Computed values

According to PBEsol, Na2Ni2CS [P4mm] (-1% biaxial strain in the (001) plane) has a unit-cell parameter a of 3.518 Å, a cell parameter along the c axis of 8.225 Å, a theoretical density of 3.384 g/cm³, an average nearest-neighbor distance of 2.284 Å, a shortest S–X distance (X in the first shell) of 2.328 Å and a maximum distance from S to its first-shell neighbors of 2.328 Å.
According to r²SCAN, HfTiC2 [No. 166] has a unit-cell parameter a of 3.181 Å, a cell parameter along the c axis of 15.52 Å, a theoretical density of 9.171 g/cm³ and an average nearest-neighbor distance of 2.230 Å.
According to PBEsol, RbAlH4 [No. 119] has a unit-cell parameter a of 6.892 Å, a cell parameter along the c axis of 4.160 Å, a theoretical density of 1.957 g/cm³ and an average nearest-neighbor distance of 1.842 Å.
According to PBEsol, Ti2ZrSnO8 [No. 82] has a unit-cell parameter a of 4.930 Å, a cell parameter along the c axis of 10.52 Å, a theoretical density of 5.635 g/cm³, an average nearest-neighbor distance of 1.895 Å, a shortest Ti–X distance (X in the first shell) of 1.844 Å and a maximum distance from Ti to its first-shell neighbors of 1.861 Å.
According to PBE, Zn2SSe [P63mc] (+2% biaxial strain in the (0001) plane) has a unit-cell parameter a of 4.029 Å, a cell parameter along the c axis of 12.80 Å, a theoretical density of 4.463 g/cm³, an average nearest-neighbor distance of 2.406 Å, a shortest S–X distance (X in the first shell) of 2.358 Å and a maximum distance from S to its first-shell neighbors of 2.429 Å.
According to r²SCAN, ZrGe2SiS8 [Imm2] (at 4 GPa) has a unit-cell parameter a of 8.016 Å, a b lattice parameter of 8.047 Å, a cell parameter along the c axis of 7.105 Å, a theoretical density of 3.776 g/cm³, an average nearest-neighbor distance of 2.327 Å and a ⟨d⟩ from the S site to its 3 NNs of 2.396 Å.
According to LDA, La3ScGe3 [No. 187] has a unit-cell parameter a of 4.590 Å, a cell parameter along the c axis of 10.30 Å, a theoretical density of 6.002 g/cm³, an average nearest-neighbor distance of 2.916 Å, a shortest La–X distance (X in the first shell) of 2.993 Å and a maximum distance from La to its first-shell neighbors of 3.365 Å.
According to PBE, Zr3Ti5Si8 [No. 25] (at 2 GPa) has a unit-cell parameter a of 3.704 Å, a b lattice parameter of 7.551 Å, a cell parameter along the c axis of 9.079 Å, a theoretical density of 4.824 g/cm³ and an average nearest-neighbor distance of 2.646 Å.
At the PBE level, Ga5AlN6 [No. 157] (+2% [11-20] uniaxial strain) shows a unit-cell parameter a of 5.551 Å, a cell parameter along the c axis of 5.194 Å, a theoretical density of 5.438 g/cm³, an average nearest-neighbor distance of 1.946 Å, a shortest Al–X distance (X in the first shell) of 1.910 Å and a maximum distance from Al to its first-shell neighbors of 1.921 Å.
According to r²SCAN, β-HGaO2 (biaxially strained by +1% in the (001) plane) has a unit-cell parameter a of 2.988 Å, a b lattice parameter of 4.390 Å, a cell parameter along the c axis of 4.874 Å, a theoretical density of 5.338 g/cm³, an average nearest-neighbor distance of 1.390 Å and a shortest Ga–X distance (X in the first shell) of 1.938 Å. Measurements on unstrained HGaO2 (orthorhombic, Pnma) find a density of 5.2 g/cm³.
According to PBE, Fe2RhCo [No. 63] (biaxially strained by +1.5% in the (001) plane) has a unit-cell parameter a of 5.951 Å, a b lattice parameter of 8.435 Å, a cell parameter along the c axis of 4.076 Å, a theoretical density of 8.880 g/cm³, an average nearest-neighbor distance of 2.497 Å and a shortest Rh–X distance (X in the first shell) of 2.557 Å.
At the LDA level, TaNiAl2 [No. 119] shows a unit-cell parameter a of 3.742 Å, a cell parameter along the c axis of 7.985 Å, a theoretical density of 8.720 g/cm³, an average nearest-neighbor distance of 2.646 Å, a shortest Ni–X distance (X in the first shell) of 2.646 Å and a maximum distance from Ni to its first-shell neighbors of 2.736 Å.
At the PBE+D3(BJ) level, Mo3ReS8 [No. 187] (at 0.5 GPa) shows a unit-cell parameter a of 3.140 Å, a cell parameter along the c axis of 23.83 Å, a theoretical density of 5.962 g/cm³, an average nearest-neighbor distance of 2.397 Å, a shortest Re–X distance (X in the first shell) of 2.395 Å and a maximum distance from Re to its first-shell neighbors of 2.395 Å.
According to rev-vdW-DF2, WMo3Se8 [No. 25] (+0.75% [100] uniaxial strain) has a unit-cell parameter a of 3.328 Å, a b lattice parameter of 13.02 Å, a cell parameter along the c axis of 5.712 Å, a theoretical density of 7.405 g/cm³, an average nearest-neighbor distance of 2.539 Å and a shortest Mo–X distance (X in the first shell) of 2.538 Å.
According to PBEsol, K2LuCuI6 [No. 225] has a unit-cell parameter a of 11.45 Å, a theoretical density of 4.776 g/cm³ and an average nearest-neighbor distance of 3.059 Å.
According to PBEsol, GeSi2N4 [No. 11] (biaxially strained by -1% in the (010) plane) has a unit-cell parameter a of 7.670 Å, a b lattice parameter of 2.978 Å, a cell parameter along the c axis of 7.695 Å, a theoretical density of 4.018 g/cm³, an average nearest-neighbor distance of 1.740 Å and a shortest Si–X distance (X in the first shell) of 1.721 Å.
According to PBEsol, Hf3Zr2O10 [No. 166] has a unit-cell parameter a of 3.563 Å, a cell parameter along the c axis of 43.64 Å, a theoretical density of 9.115 g/cm³, an average nearest-neighbor distance of 2.173 Å, a shortest O–X distance (X in the first shell) of 2.163 Å and a maximum distance from O to its first-shell neighbors of 2.202 Å.
According to PBE, Pb2AlNbO6 [No. 123] (+3% [110] uniaxial strain) has a unit-cell parameter a of 4.035 Å, a cell parameter along the c axis of 7.822 Å, a theoretical density of 8.223 g/cm³, an average nearest-neighbor distance of 2.112 Å, a shortest Al–X distance (X in the first shell) of 1.928 Å and a maximum distance from Al to its first-shell neighbors of 2.018 Å.
According to PBEsol, Ba3Ag2 [R-3] (-1% uniaxial strain along [11-20]) has a unit-cell parameter a of 10.31 Å, a cell parameter along the c axis of 19.04 Å, a theoretical density of 5.382 g/cm³, an average nearest-neighbor distance of 3.235 Å, a shortest Ba–X distance (X in the first shell) of 3.339 Å and a maximum distance from Ba to its first-shell neighbors of 4.046 Å.
At the PBE+D3(BJ) level, Hf2Ta2TiSe10 [P3m1] shows a unit-cell parameter a of 3.558 Å, a cell parameter along the c axis of 30.25 Å, a theoretical density of 7.795 g/cm³, an average nearest-neighbor distance of 2.613 Å, a shortest Ta–X distance (X in the first shell) of 2.615 Å and a maximum distance from Ta to its first-shell neighbors of 2.617 Å.
At the PBE level, Sc2SeTe2 [No. 187] (biaxially strained by -1% in the (0001) plane) shows a unit-cell parameter a of 4.319 Å, a cell parameter along the c axis of 9.381 Å, a theoretical density of 4.646 g/cm³, an average nearest-neighbor distance of 2.793 Å, a shortest Sc–X distance (X in the first shell) of 2.494 Å and a maximum distance from Sc to its first-shell neighbors of 3.027 Å.
According to r²SCAN, Hf3Ti3N4 [No. 155] has a unit-cell parameter a of 5.387 Å, a cell parameter along the c axis of 14.92 Å, a theoretical density of 9.763 g/cm³, an average nearest-neighbor distance of 2.150 Å, a shortest Hf–X distance (X in the first shell) of 2.184 Å and a maximum distance from Hf to its first-shell neighbors of 2.243 Å.
At the PBE level, VMoC [No. 156] (biaxially strained by +1% in the (11-20) plane) shows a unit-cell parameter a of 3.001 Å, a cell parameter along the c axis of 4.622 Å, a theoretical density of 7.374 g/cm³, an average nearest-neighbor distance of 2.058 Å, a shortest V–X distance (X in the first shell) of 2.030 Å and a maximum distance from V to its first-shell neighbors of 2.045 Å.
At the PBEsol level, Cu2GeTe3 [Imm2] (+1% biaxial strain in the (100) plane) shows a unit-cell parameter a of 4.232 Å, a b lattice parameter of 12.69 Å, a cell parameter along the c axis of 5.924 Å, a theoretical density of 6.083 g/cm³, an average nearest-neighbor distance of 2.553 Å and a shortest Ge–X distance (X in the first shell) of 2.631 Å. In the lab, Cu2GeTe3 (Imm2) shows a = 4.212 Å (X-ray powder diffraction, on the paper's own axes). In the lab, unstrained Cu2GeTe3 (phase not stated) shows a density of 5.92 g/cm³.